Calculated properties

Task: estimate the PBEsol result for Co3FeNi2 [P3m1, No. 156].
Answer: cell volume per atom 10.5 Å³ per atom

Task: estimate the MS-PBEl result for AgNi2AlTe4 [I-42m, No. 121] (remark: doubtful: it includes the strain energy of another functional's geometry).
Answer: E_f -0.14 eV/atom

Q: What does LDA give for InAt [Fm-3m]?
A: The harmonic mean of the directional hole effective masses is 0.199 m_0, the GH is 9.09 GPa, the Hill-averaged Young's modulus is 23.83 GPa, the C11 is 56.86 GPa and the C12 is 3.13 GPa.

Q: What does r2SCAN give for Ba2Ag4In3Ga [P-4m2, No. 115] (uniaxially strained by -0.5% along [110])?
A: The cell volume per atom is 26.2 Å³ per atom.

Q: What does PBEsol give for MnPt7 [I4/mmm, No. 139]?
A: The E_f is -0.17 eV/atom.

Q: What does HSE06 give for Mn2N [P-31m, No. 162] (parallel (FM) spin order)?
A: The maximum site-projected spin moment is 2.669 μ_B.
Experimentally, Mn2N (orthorhombic, Pbcn) has an ordered moment of 1.6 μB (for Mn, 120 K).

Q: What does HSE06 give for Be2Zn5S7 [R3m] (+1% biaxial strain in the (0001) plane)?
A: The electron effective mass is 0.26 m_0.

Q: What does WC give for Pb4SbAsBr2 [I-4m2] (+1.5% biaxial strain in the (001) plane)?
A: The cell volume per atom is 32.4 Å³ per atom.

Q: What does r2SCAN give for Sn6S2OTe3 [C2/m, No. 12]?
A: The E_f is -0.32 eV/atom.

Q: What does r2SCAN give for WAs [Pnma, No. 62]?
A: The cell volume per atom is 16.3 Å³ per atom.

Task: estimate the HSE12s result for Co3Pd4Ni [Pmm2, No. 25] (uniaxially strained by -1% along [010]).
Answer: DOS near EF (about ±0.2 eV) 0.327 states/eV per atom, spin polarisation of the electronic states near the Fermi level -37.90 % and maximum site-projected spin moment 2.652 μ_B

Q: What does r2SCAN give for BaGe2As2 [P42mc, No. 105]?
A: The cell volume per atom is 26.9 Å³ per atom.
Experimentally, it has a volume of 26.26 Å³/atom (diffraction).

Task: estimate the SevenNet-l3i5 (machine-learned potential) result for PbTaNbO6 [P-1, No. 2] (P-1 atomic arrangement with 33% mixed pairs).
Answer: cell volume per atom 15.4 Å³ per atom

Task: estimate the PBE0 result for Cu2CdSnS2Se2 [P1, No. 1] (P1 atomic arrangement with 67% mixed pairs) (remark: doubtful: it includes the strain energy of another functional's geometry).
Answer: ΔE vs. C2 order 9.785 meV atom⁻¹

Q: What does PBEsol give for NaBaHgBi [F-43m, No. 216] (+1.5% biaxial strain parallel to (111))?
A: The elastic strain energy is 1.722 meV atom⁻¹ and the mean in-plane stress σ∥ (positive = tensile) is 0.651 GPa.

Task: estimate the HSEsol result for Mg2GdAg [I4/mmm].
Answer: DOS near EF (about ±0.4 eV) 0.386 states/eV per atom and maximum site-projected spin moment 7.370 μ_B